Formula  Symmetry  Theory  Mean atomic volume [Å3/atom]  experiment
C$_{16}$H$_{24}$Cl$_{2}$N$_{2}$O$_{4}$  #2  r²SCAN+D3(BJ)-ATM  8.6  volume 8.71 Å³/atom (100 K, diffraction)